Crystal  Symmetry  Theory  Volume [Å³ per atom]  experimental value
CaAuSb  P6_3mc, No. 186  PET-OMAD-S (machine-learned potential)  23.7  CaAuSb (P63/mmc): volume = 23.85 Å³/atom (diffraction)
NaGaO2 (sodium metagallate)  R3m, No. 160  DFT-PBEsol  10.5  NaGaO2 (Pna21): volume = 13.12 Å³/atom (diffraction)